CaCsSCl in R3m by r²SCAN+rVV10+SOC (remark: doubtful) => orientationally averaged effective hole mass (harmonic average) 1.864 m0
zinc-blende magnesium selenide in F-43m, #216, strained +2.4% in shear between [001] and [110] by mBJ => calculated minimum vertical band gap 3.962 eV; vs observed: unstrained MgSe (zinc blende, F-43m): band gap = 4.05 eV (300 K)
GeBiTe2Se in C2, #5, ε_biax = +1% in the (001) plane, all other strains zero by r²SCAN+D3(BJ) => min. optical phonon freq. at Γ (imag. as negative) 25.99 1/cm
ScPtNi2 in P4/mmm, #123, at 10 gigapascals by MACE-MPA-0 (machine-learned potential) => atomic volume 13.3 A^3/atom
potassium metaborate (KBO2) in C2/m, #12 by PBEsol => ΔH_f -2.30 eV/atom; vs observed: KBO2 (phase not stated): formation enthalpy = -2.578 eV/atom (single crystal, 298.15 K, extrapolated from K2O-B2O3 mixtures of lower K2O content, solution calorimetry)
ordered Cs0.5Na0.5MgAs in P4mm, #99 by PBEsol (remark: doubtful) => average electronic part of the relative permittivity 7.581, isotropically averaged refractive index n(λ → ∞) 2.753
K2PdH2 in I4/mmm, #139 by EV93 => average electronic part of the relative permittivity 4.871, isotropically averaged refractive index n(λ → ∞) 2.207
CdPb2S3 in Immm, #71, biaxially strained by +0.8% in the (001) plane by r²SCAN => lattice parameter along the a axis 4.088 angstrom, unit-cell edge length b 5.941 angstrom, c lattice constant 12.24 angstrom, crystallographic density D_x 6.961 g/cc, mean distance to the closest neighbouring atom 2.808 angstrom, min. S–1NN distance 2.732 angstrom
HfRh6Ga in P4/mmm by r²SCAN => e-ph resistivity at 300 K (I ∥ ab) 25.92 uOhm cm, c-axis electron-phonon resistivity at 300 K 24.61 uOhm cm, λ_ep 0.384, mean free path of electrons at 300 K 4.681 nm
Nb4MoSi in Cmmm, #65 by PBEsol => density of states within about 0.4 eV of the Fermi energy 0.803 states/eV per atom, Voigt–Reuss–Hill shear modulus 50.93 GPa, Hill-averaged Young's modulus 140.7 GPa, highest Γ-point phonon frequency of the simulation cell 312.1 1/cm, ΔH_mix relative to Nb5Si (Cmmm) and Mo5Si (Cmmm) -6.569 meV atom⁻¹, ν_VRH 0.382
Ba2SrTe3 in P-3m1, #164 by rev-vdW-DF2 => atomic volume 41.2 A^3/atom
Pb4MgS3Se2 in I4mm, #107 by r²SCAN+rVV10 => ΔH_f -0.84 eV/atom
InAl5As6 in C222, #21 by optPBE-vdW => atomic volume 24.6 A^3/atom
ordered Mg0.25Zn0.75Se in P-4m2, #115, lattice parameters set to MgZn3S4 values by HSE06 => calculated minimum vertical band gap 3.342 eV
ordered Si0.5Ge0.5 in R3, #146, at 2.5 gigapascals by BLYP => calculated energy band gap 0.00 eV; vs observed: Si0.5Ge0.5 (alloy, amorphous): optical gap = 1.43 eV (film, hydrogenated a-Si,Ge:H, about 50 at.% Ge, magnetron sputtered, Tauc plot)
gallium(III) antimonide (GaSb) in R-3m, #166 by HSE06 => calculated minimum vertical band gap 0.716 eV; vs observed: GaSb (cubic, F-43m): band gap = 0.72 eV (300 K)
KAlO3 in P4mm, #99 by r²SCAN => product of resistivity and electron mean free path along the c direction 186.3 10⁻¹⁶ Ω m²
CdMnTe2 in Pmm2, #25, lattice parameters set to CdZnTe2 values by PBEsol+DMFT => calculated energy band gap 1.47 eV; vs observed: unstrained CdMnTe2 (alloy, F-43m): band gap = 2.1 eV (293 K, optical absorption edge)
BaSeI in Immm, #71, lattice parameters set to BaTeI values by PET-MAD-S 1.6 (machine-learned potential) (remark: without LO-TO splitting) => maximum zone-center phonon frequency (no LO-TO splitting) 280 1/cm
Cu2ZnSnSe3S in Cm by r²SCAN (remark: doubtful: differences from other cells or methods may come from unequal k-meshes, smearings or other settings) => min. optical phonon freq. at Γ (imag. as negative) 61.40 1/cm
TiPtNiZn in F222, #22 by optPBE-vdW (remark: doubtful: the average over energy may be far from the value at the Fermi level itself, and can even change the other way) => density of states within about 0.4 eV of the Fermi energy 0.717 states/eV per atom
CrPd2Ni3P3 in Amm2 by HSE06 => calculated energy band gap 0.00 eV
YRh2GeAs in I4mm by HSE06 => min. optical phonon freq. at Γ (imag. as negative) 120.3 1/cm
TaRh2Ga in P4/mmm, #123, lattice parameters set to VRh2Ga values by PBEsol => e-ph resistivity at 300 K (I ∥ ab) 8.120 uOhm cm, c-axis electron-phonon resistivity at 300 K 7.145 uOhm cm, λ_ep 0.354, mean free path of electrons at 300 K 14.68 nm